DFT results

## Zr3Si2O4 (I4/mmm)
DFT-PBE results
volume: 13.8 Å³ per atom

## CdI2-type germanium(II) iodide (P-3m1)
r2SCAN+rVV10 results
volume: 35.5 Å³ per atom
lab value: GeI2 (P-6m2): volume 32.94 Å³/atom (diffraction)

## BaAl2Se4 (Ama2)
r2SCAN+rVV10 results
volume: 28.6 Å³ per atom

## Ca2Mg3In (P6_3/mmc)
DFT-r2SCAN results
volume: 27.0 Å³ per atom

## LiBaZr2F11 (C2/m)
DFT-r2SCAN results
volume: 15.8 Å³ per atom
lab value: LiBaZr2F11 (I4/m): volume 12.59 Å³/atom (293 K, diffraction)

## PtScF6 (P-1)
DFT-r2SCAN results
volume: 13.8 Å³ per atom

## GdBi6Te2 (P-3m1)
DFT-r2SCAN results
volume: 36.0 Å³ per atom

## layered perovskite SRO214 (I4/mmm)
DFT-PBE results
volume: 13.8 Å³ per atom
lab value: volume 13.56 Å³/atom (diffraction)

## MnSc2VO6 (R3)
DFT-r2SCAN results
volume: 11.0 Å³ per atom

## vanadium dioxide fluoride (VO2F) (P2_12_12_1)
r2SCAN+rVV10 results
volume: 11.8 Å³ per atom

## HfVAl (Cm)
DFT-r2SCAN results
volume: 17.2 Å³ per atom

## Ca5MgSn3 (Imm2)
DFT-r2SCAN results
volume: 34.1 Å³ per atom